DFT results

Fe3Co4Si (space group P4/mmm) by DFT (PBEsol) → density of states within about 0.2 eV of the Fermi level 0.780 states/eV per atom, spin polarisation near the Fermi level -50.63 %, largest spin moment on one atom 2.730 μB, magnetocrystalline anisotropy (positive for an easy axis) -0.009 meV/atom, magnetocrystalline anisotropy per volume (positive for an easy axis) -0.128 MJ/m³, orbital moment of the most magnetic element 0.054 μB
Co3InSn2 (space group No. 99) by rev-vdW-DF2 → calculated band gap 0.00 eV
ordered Mg0.8Hg0.2S (space group No. 166) by r2SCAN meta-GGA → volume 18.3 Å³/atom
ordered In0.5Ga0.5Se0.25Te0.75 (space group No. 160), -3.6% biaxial strain in the (0001) plane by DFT (PBEsol) → mean in-plane stress, positive in tension -2.828 GPa
Ir3Si2 (space group No. 164) by r2SCAN meta-GGA → volume 14.2 Å³/atom
Ga4S3Se2Te (space group Cm), on the lattice of In4S3Se2Te by rev-vdW-DF2 → mean distance to the nearest neighbour 2.455 Å, mean distance from the Ga site to its first shell of neighbours 2.691 Å
Ti3Zr3VBi2 (space group No. 189) by HSE06 hybrid DFT → formation energy -0.30 eV/atom
ordered Sn0.25Ge0.75S (space group No. 47), at 1 GPa by DFT (PBEsol) → volume 19.9 Å³/atom
TaMo3 (space group No. 71) by DFT (PBEsol) → volume 15.8 Å³/atom
distorted-rutile NbO2 (space group No. 88) by r²SCAN+D3(BJ) → calculated band gap 0.71 eV; vs experiment: band gap 0.88 eV
Yb2O2S (space group P-3m1) by DD-PBE0 (remark: 4f levels left out) → calculated smallest direct gap 4.507 eV
FeSi-type CrSi, -1.5% uniaxial strain along [110] by BEEF-vdW → volume 12.0 Å³/atom; vs experiment: unstrained CrSi (P213): volume 12.33 Å³/atom (diffraction)
Cd2Zn3S2Te3 (space group R3m) by DFT (PBEsol) → volume 26.6 Å³/atom
HfNbSe3Te (space group No. 156) by rVV10 → bulk modulus 37 GPa
Si (space group No. 12), +2.4% biaxial strain in the (010) plane by GFN1-xTB (tight binding) → volume 23.7 Å³/atom; vs experiment: unstrained Si (Fd-3m): volume 20.02 Å³/atom (298 K, diffraction)
Ba2Cu2BiSb (space group No. 115) by DFT-LDA → formation energy -0.41 eV/atom
RaSrSTe (space group Cm) by OFR2 (remark: doubtful: it includes the strain energy of another functional's geometry) → energy relative to the R3m order 18.73 meV/atom
ordered Si0.375Ge0.625O2 (space group No. 1), at 1.5 GPa by r2SCAN meta-GGA → calculated band gap 4.67 eV
PbB2Se4 (space group I422) by HSE06 hybrid DFT → mean electron effective mass 0.35 m_e
FeIn2S4 (space group No. 82) by PBEsol+DMFT → largest lasting moment of a d shell in the paramagnet 3.422 μB, largest instantaneous moment of a d shell 3.488 μB
Cd3SSe2 (space group No. 156) by DFT-LDA → calculated smallest direct gap 0.411 eV
PbZnS2 (space group P4/mmm) by DFT (PBEsol) → formation energy -0.35 eV/atom
tetragonal CsPbBr3, -2% uniaxial strain along [100] by DFT (PBEsol) → volume 39.0 Å³/atom; vs experiment: unstrained CsPbBr3 (Pnma): volume 39.83 Å³/atom (diffraction)
Cu2TiSeTe2 (space group No. 36) by SevenNet-0 (machine-learned potential) → shear modulus (Hill average) 16.43 GPa, Young's modulus (Hill average) 44.23 GPa, Poisson's ratio (Hill average) 0.346, longitudinal speed of sound in a polycrystal 3.316 km/s, transverse speed of sound in a polycrystal 1.607 km/s, elastic Debye temperature 191.4 K
Pt2Si (space group P-62m), +3.38% shear strain between [0001] and [1-100] by DFT (PBEsol) → density of states within about 0.2 eV of the Fermi level 0.203 states/eV per atom, energy relative to the unstrained cell 5.145 meV/atom, shear stress 3.382 GPa
CePt4In (space group No. 216), +2% biaxial strain in the (001) plane, other dimensions held by r2SCAN meta-GGA → energy relative to the unstrained cell 16.81 meV/atom, mean in-plane stress, positive in tension 6.867 GPa
Mo2IrCo5 (space group No. 38), +0.75% shear strain between [010] and [100] by r2SCAN meta-GGA → net magnetic moment 0.47 μB/atom
MnPd2Pt9 (space group No. 123) by DFT (PBEsol) → elastic constant C13 218.2 GPa, elastic constant C33 339.6 GPa, elastic constant C44 102.9 GPa, largest spin moment on one atom 3.699 μB, Poisson's ratio (Hill average) 0.356, longitudinal speed of sound in a polycrystal 4.423 km/s
Fe3Pt (space group No. 123) by DFT (PBEsol) → volume 12.5 Å³/atom; vs experiment: Fe3Pt (Pm-3m): volume 14.49 Å³/atom (diffraction)
ordered Hf0.5Ti0.5SSe (space group No. 8) by HSE12s → calculated smallest direct gap 0.814 eV
W3VS8 (space group No. 187) by HSE06+D3(BJ) → net magnetic moment 0.08 μB/atom
Pt2NbS6 (space group No. 12) by HSE06 hybrid DFT (remark: doubtful: it includes the strain energy of another functional's geometry) → formation energy -0.54 eV/atom